Simulation summary

| Compound | Symmetry | experimental value | Functional | Result |
|---|---|---|---|---|
| Rb2PdTeO5 | #11 | - | GGA-PBE | magnetization M 0.00 μB per atom |
| SrP4O11 | #5 | - | r²SCAN | magnetization M 0.00 μB per atom |
| fluorite-type osmium(IV) oxide | - | OsO2 (P42/mnm): formation enthalpy -295.8 kJ/mol (298.15 K, solid-electrolyte emf with DSC heat capacity) | r²SCAN | enthalpy of formation -0.89 eV atom⁻¹ |
| Nd3Pt3Bi4 | #220 | - | r²SCAN | enthalpy of formation -0.96 eV atom⁻¹ |
| UHf2ZrN4 | #166 | - | r²SCAN | mean atomic volume 12.4 Å³/atom |
| L12 Ni3Pt | #221 | - | phonons alone in PBEsol, with the spins held in order, at 300 K | intrinsic (phonon-limited) resistivity ρ at 300 K 3.70 μΩ cm; phonon-limited electron MFP at 300 K 34.2 nm |
| LaPt2Sn | P63/mmc | - | r²SCAN | enthalpy of formation -1.01 eV atom⁻¹ |
| AgTcCl6 | #7 | - | r2SCAN+rVV10 | magnetization M 0.00 μB per atom |
| BaZnF4 (barium zinc fluoride) | #36 | volume 14.79 Å³/atom (50 K, diffraction) | HSE06 | mean atomic volume 15.2 Å³/atom |
| BaCu2SnS4 (copper barium tin sulfide) | #40 | BaCu2SnS4 (trigonal, P31): density 4.574 g/cm³ (single crystal, calculated from X-ray cell) | r²SCAN | crystal density 4.53 g/cm^3; formation energy ΔEcp relative to the most competing phases -13 meV atom⁻¹; E_coh 4.08 eV atom⁻¹ |
| UO2Cl | #65 | - | r2SCAN+rVV10 | crystal density 5.47 g/cm^3; formation energy ΔEcp relative to the most competing phases 78 meV atom⁻¹; E_coh 6.27 eV atom⁻¹ |
| LaOsIrP | #129 | - | r²SCAN | magnetization M 0.00 μB per atom |